Simulation summary

Within PBEsol, Zn2CuMgO4 (I-42m, no. 121) (under 2 GPa) is found to have a calculated band-gap energy of 0.00 eV. In experiments on unstrained RuSi (P213), the band gap is 0.31 eV (activated resistivity). Within HISS, FeSi-type RuSi (P213) (-0.75% biaxial strain in the (111) plane) is found to have a calculated band-gap energy of 1.00 eV. CoIr3 (Imm2, no. 44) (parallel magnetic moments) was studied in HSE06, where its calculated band-gap energy equals 0.00 eV. Within HSE12s, TeP2O6F2 (P-3, no. 147) (+2% isotropic strain within the (0001) plane) is found to have a calculated band-gap energy of 5.08 eV.